Computed values

AlGaTe3 (Cc), +2% biaxial strain in the (100) plane | HSE06 (remark: without LO-TO splitting) | highest phonon wavenumber at q = 0 (without LO–TO splitting) 338 cm⁻¹
ordered Ta0.5Nb0.5N (P-6) | PET-OMat-S (machine-learned potential) (remark: without LO-TO splitting) | highest phonon wavenumber at q = 0 (without LO–TO splitting) 670 cm⁻¹
ScKTe2 (R3m) | SevenNet-0 (machine-learned potential) (remark: without LO-TO splitting) | highest phonon wavenumber at q = 0 (without LO–TO splitting) 191 cm⁻¹
WRu3 (P63/mmc), on the lattice of TaRu3 | PBEsol (remark: without LO-TO splitting) | highest phonon wavenumber at q = 0 (without LO–TO splitting) 226 cm⁻¹
LaPt2Al (R-3m) | r2SCAN (remark: without LO-TO splitting) | highest phonon wavenumber at q = 0 (without LO–TO splitting) 314 cm⁻¹
TaGe (I41md), at the lattice parameters of TaP | PBEsol (remark: without LO-TO splitting) | highest phonon wavenumber at q = 0 (without LO–TO splitting) 320 cm⁻¹
AlB4As5 (R3m) | r2SCAN (remark: without LO-TO splitting) | highest phonon wavenumber at q = 0 (without LO–TO splitting) 689 cm⁻¹
COS (carbon oxysulfide) (R3m), 4.5 GPa | rVV10 (remark: without LO-TO splitting) | highest phonon wavenumber at q = 0 (without LO–TO splitting) 1958 cm⁻¹ [measured: COS (R3m): highest zone-centre phonon = 2004 cm⁻¹ (film, 65 K, infrared transmission at normal incidence)]
orthorhombic iron ditelluride, 3 GPa | PET-OMAD-S (machine-learned potential) (remark: without LO-TO splitting) | highest phonon wavenumber at q = 0 (without LO–TO splitting) 279 cm⁻¹
Be4Si3CN8 (C2), [001] axis strained uniaxially by -3.6% | r2SCAN (remark: without LO-TO splitting) | highest phonon wavenumber at q = 0 (without LO–TO splitting) 1085 cm⁻¹
orthorhombic cadmium orthostannate, (100) in-plane biaxial strain of +1.2% | PBEsol (remark: without LO-TO splitting) | highest phonon wavenumber at q = 0 (without LO–TO splitting) 585 cm⁻¹
AlSb3S2Se4 (Cm) | HSE06 (remark: without LO-TO splitting) | highest phonon wavenumber at q = 0 (without LO–TO splitting) 467 cm⁻¹
Zr3S4Te2 (P3m1) | rVV10 (remark: without LO-TO splitting) | highest phonon wavenumber at q = 0 (without LO–TO splitting) 309 cm⁻¹
TiSn2Se6 (P-31m), at the lattice parameters of TiSn2S6 | rVV10 (remark: without LO-TO splitting) | highest phonon wavenumber at q = 0 (without LO–TO splitting) 270 cm⁻¹
K3InBr4 (I4/mmm), (001) in-plane biaxial strain of +2.4% | PBEsol (remark: without LO-TO splitting) | highest phonon wavenumber at q = 0 (without LO–TO splitting) 125 cm⁻¹
Pb2HgZn3Te6 (P3m1) | PBEsol (remark: without LO-TO splitting) | highest phonon wavenumber at q = 0 (without LO–TO splitting) 177 cm⁻¹
PtNi2Al (I-4m2) | HSE06 (remark: without LO-TO splitting) | highest phonon wavenumber at q = 0 (without LO–TO splitting) 305 cm⁻¹
Pd2AuZn3 (P4/mmm) | r2SCAN (remark: without LO-TO splitting) | highest phonon wavenumber at q = 0 (without LO–TO splitting) 198 cm⁻¹
LaGe5 (Immm), +0.75% biaxial strain in the (100) plane | PET-OMat-S (machine-learned potential) (remark: without LO-TO splitting) | highest phonon wavenumber at q = 0 (without LO–TO splitting) 201 cm⁻¹
ordered ZnS0.4Se0.6 (Imm2), [010] axis strained uniaxially by +2.4% | r2SCAN (remark: without LO-TO splitting) | highest phonon wavenumber at q = 0 (without LO–TO splitting) 319 cm⁻¹
LaFeGa5 (P4/mmm) | HSE06 (remark: not the ground state; doubtful; without LO-TO splitting) | highest phonon wavenumber at q = 0 (without LO–TO splitting) 243 cm⁻¹
defect chalcopyrite cadmium aluminum sulfide | PET-OMAD-S (machine-learned potential) (remark: without LO-TO splitting) | highest phonon wavenumber at q = 0 (without LO–TO splitting) 441 cm⁻¹ [measured: highest zone-centre phonon = 447 cm⁻¹ (at room temperature, by Raman scattering, on a single crystal)]
SrZrO2S (P4mm) | PBEsol (remark: without LO-TO splitting) | highest phonon wavenumber at q = 0 (without LO–TO splitting) 502 cm⁻¹
TiGaB (P-6m2), (0001) in-plane biaxial strain of +1% | r2SCAN (remark: without LO-TO splitting) | highest phonon wavenumber at q = 0 (without LO–TO splitting) 609 cm⁻¹
AlBAsSb (R3m) | r2SCAN (remark: without LO-TO splitting) | highest phonon wavenumber at q = 0 (without LO–TO splitting) 557 cm⁻¹
Lu2SiS (R-3m) | PBEsol (remark: without LO-TO splitting) | highest phonon wavenumber at q = 0 (without LO–TO splitting) 345 cm⁻¹
ordered Rb0.5Li0.5Br (Immm) | r2SCAN (remark: without LO-TO splitting) | highest phonon wavenumber at q = 0 (without LO–TO splitting) 371 cm⁻¹
BaLa2Hg3 (P4/mmm) | HSEsol (remark: without LO-TO splitting) | highest phonon wavenumber at q = 0 (without LO–TO splitting) 96 cm⁻¹
Zr4N2AsSb (P-6m2) | SevenNet-l3i5 (machine-learned potential) (remark: doubtful: it relaxed to a cell whose proportions differ from the given one's by over 8%; without LO-TO splitting) | highest phonon wavenumber at q = 0 (without LO–TO splitting) 489 cm⁻¹
Ba2CaSeO6 (Fm-3m) | PBEsol (remark: without LO-TO splitting) | highest phonon wavenumber at q = 0 (without LO–TO splitting) 710 cm⁻¹
La2Pb2S3OCl2 (Pm) | PBEsol (remark: without LO-TO splitting) | highest phonon wavenumber at q = 0 (without LO–TO splitting) 429 cm⁻¹
NaAgGa2Te4 (I-4), -0.75% biaxial strain in the (001) plane | PBEsol (remark: without LO-TO splitting) | highest phonon wavenumber at q = 0 (without LO–TO splitting) 204 cm⁻¹